First-principles data

Formula & Symmetry & Method & Shear elastic modulus [GPa] & E [GPa] & expt. \\
\hline
TaTe2 & P63/mmc & LDA & 22 & 56 & - \\
Rb$_{2}$Se$_{5}$ & No. 19 & r2SCAN+rVV10 & 8 & 22 & - \\
TiV$_{2}$C$_{3}$ & No. 12 & r2SCAN & 220 & 531 & - \\
MnSn$_{2}$O$_{6}$ & No. 60 & r2SCAN+U & 104 & 267 & - \\
Li$_{2}$MgGeO$_{4}$ & No. 7 & r2SCAN & 46 & 117 & - \\
Sc$_{3}$SbTe$_{2}$ & No. 164 & r2SCAN+rVV10 & 38 & 96 & - \\
Zr$_{3}$ZnN & No. 63 & r2SCAN+rVV10 & 86 & 216 & - \\
Y$_{2}$Ir$_{9}$B$_{6}$ & No. 191 & r2SCAN & 139 & 352 & - \\
Gd$_{4}$AsSe$_{3}$ & No. 166 & r2SCAN & 45 & 114 & - \\
Sc$_{7}$Au$_{2}$Se$_{2}$ & No. 44 & r2SCAN & 40 & 104 & - \\
TaNi$_{6}$In & No. 123 & r2SCAN & 100 & 258 & - \\
TaSi & No. 62 & r2SCAN & 103 & 266 & - \\
SrAs$_{2}$P & No. 12 & r2SCAN & 22 & 58 & - \\
La$_{3}$As$_{2}$Te & No. 164 & r2SCAN & 38 & 95 & - \\
matlockite-type CaClF & - & r2SCAN & 30 & 75 & - \\
NaCl-type InAs & - & r2SCAN & 33 & 86 & InAs (F-43m): shear modulus = 29.5 GPa (isotropic average of measured elastic constants), Young's modulus = 76 GPa (polycrystal) \\
InAlTe$_{3}$ & No. 9 & r2SCAN+rVV10 & 16 & 39 & - \\
Ba$_{2}$TeO$_{5}$ & No. 62 & r2SCAN+rVV10 & 53 & 135 & - \\
Ca10(PO4)6Se & P-3 & r2SCAN & 45 & 116 & - \\
ScTi$_{2}$Al$_{5}$ & No. 139 & r2SCAN & 81 & 193 & - \\
KAlTe$_{2}$ & No. 140 & r2SCAN & 14 & 34 & - \\
Zr$_{3}$O & No. 167 & r2SCAN & 65 & 168 & - \\
Cu$_{5}$VO$_{6}$(AsO$_{4}$) & No. 14 & r2SCAN+U & 39 & 95 & - \\
Sc$_{5}$Bi$_{4}$Se & No. 139 & r2SCAN+rVV10 & 40 & 100 & - \\